DFT results

We ran r²SCAN+rVV10 on HgTh6Te5 (P4/mmm) and found that its volume is 28.3 Å³ per atom.
We ran r2SCAN on Fe3 Mn2 Si1 (P4/nmm) and found that its volume is 11.9 Å³ per atom.
We ran r2SCAN on In5 Te2 Zr3 (I4/mmm) and found that its volume is 23.7 Å³ per atom.
We ran r2SCAN on C2 Ta1 Ti1 V1 (R3m) and found that its volume is 11.5 Å³ per atom.
When Co3 Ni1 (Pmma) is calculated with r2SCAN, the volume is 10.6 Å³ per atom.
When Sr2PbTiO6 (P21/c) is calculated with r2SCAN, the volume is 13.3 Å³ per atom.
We ran r2SCAN on O6 Sn1 Th4 (I4/mmm) and found that its volume is 17.4 Å³ per atom.
We ran r2SCAN on Ca2 Mg1 P2 (Cmc21) and found that its volume is 23.6 Å³ per atom.
We ran r2SCAN on tetragonal SiS2 (I-42d) and found that its volume is 22.3 Å³ per atom. Experimentally, it has a volume of 21.34 Å³/atom (diffraction).
We ran r2SCAN on Mg7Zn8In5N5S15 (Pmc21) and found that its volume is 19.3 Å³ per atom.
We ran r2SCAN on In3GaN4 (I-42m) and found that its volume is 14.4 Å³ per atom.
When h-Cr7C3 (P63mc) is calculated with r2SCAN, the volume is 9.3 Å³ per atom. As measured, Cr7C3 (Pnma) has a volume of 9.63 Å³/atom (diffraction).
When zinc blende ZnS (F-43m) is calculated with r2SCAN, the volume is 19.6 Å³ per atom. As measured, it has a volume of 19.78 Å³/atom (diffraction).
We ran r2SCAN on O2 Sn1 Th2 (I4/mmm) and found that its volume is 20.8 Å³ per atom.
When As1 Cd2 F2 Sb1 Sr2 (P4mm) is calculated with r²SCAN+rVV10, the volume is 22.0 Å³ per atom.
We ran r2SCAN on Te1 Zr1 (P-6m2) and found that its volume is 24.3 Å³ per atom. As measured, it has a volume of 23.68 Å³/atom (diffraction).
When Ti4Ta9V5Ge6C12 (Cm) is calculated with r2SCAN, the volume is 12.3 Å³ per atom.
When CHA-type SiO2 is calculated with r2SCAN, the volume is 22.0 Å³ per atom. Experimentally, SiO2 (P3221) has a volume of 12.55 Å³/atom (diffraction).
When Ta2Co (I4/mcm) is calculated with r2SCAN, the volume is 15.3 Å³ per atom. Experiment gives Ta2Co (I4/mcm) a volume of 15.49 Å³/atom (diffraction).
When Be1 Ge1 N2 (Pna21) is calculated with r²SCAN+rVV10, the volume is 9.2 Å³ per atom.
When Bi1 Ga1 Ge7 O18 (P-1) is calculated with r2SCAN, the volume is 9.8 Å³ per atom.
We ran r2SCAN on Al2 Ho1 Pt1 (Cmcm) and found that its volume is 18.7 Å³ per atom.
When NaSr2CuTi2Ta2O12 (P42/n) is calculated with r2SCAN, the volume is 11.7 Å³ per atom.
We ran PBEsol on BiInHf2O8 (P2) and found that its volume is 12.6 Å³ per atom.
We ran r2SCAN on Ta3 Ti1 W4 (Im-3m) and found that its volume is 16.6 Å³ per atom.
We ran r2SCAN on Bi1 Cu2 Sc5 (P4/mmm) and found that its volume is 20.6 Å³ per atom.
We ran PBEsol on Er1 Ir2 Pt1 (P4/mmm) and found that its volume is 15.9 Å³ per atom.
When Cd1 Ge1 In3 N5 (C2221) is calculated with r2SCAN, the volume is 14.6 Å³ per atom.
We ran r2SCAN on AgTi2NbTe6 (C2/m) and found that its volume is 27.9 Å³ per atom.
We ran rev-vdW-DF2 on B12 C2 Mg1 (Imma) and found that its volume is 7.3 Å³ per atom.
We ran r2SCAN on Sc2NbWC3H (R3m) and found that its volume is 11.3 Å³ per atom.
When Al1 O3 Sc1 (P63/mmc) is calculated with r2SCAN, the volume is 10.3 Å³ per atom. When Al1 O3 Sc1 (Pnma) is measured, the volume is 9.30 Å³/atom (293 K, diffraction).